We ran HSE06@PBE on alpha-molybdenum ditelluride (+1.2% [1-100] uniaxial strain) and found that its calculated minimum vertical band gap is 1.349 eV. Measurements on MoTe2 (P63/mmc) find a smallest direct gap of 1.06 eV (roughly, as the A exciton's energy, at an unstated temperature, by spectroscopic ellipsometry, on exfoliated multilayer flakes).

We ran GW (G0W0@PBE) on W4S5Se3 [Cm] (Cm order with 55% unlike pairs) and found that its calculated minimum vertical band gap is 1.519 eV.

When orthorhombic TeSiO₄ [Cmmm] is calculated with DFT-PBEsol, the calculated minimum vertical band gap is 0.826 eV.

We ran LAK on tetragonal MgSnO₂ [P4mm] (P = 3 GPa) and found that its calculated minimum vertical band gap is 2.305 eV.

We ran HSEsol on trigonal Mo₂STe₃ [P-3m1] (remark: doubtful: the smearing may have much effect on the result) and found that its calculated minimum vertical band gap is 0.190 eV.

We ran HSE06@PBE on monoclinic AlInO₃ [C2/m] and found that its calculated minimum vertical band gap is 3.575 eV.

We ran GLLB-SC on trigonal ZnCd₇S₈ [P3m1] (lattice fixed to that of Cd₇ZnSe₈) and found that its calculated minimum vertical band gap is 2.078 eV.

We ran SCAN on trigonal SrBrI [P3m1] and found that its calculated minimum vertical band gap is 4.666 eV. In the lab, SrBrI (Pnma) shows an optical gap of 5.7 eV (78 K).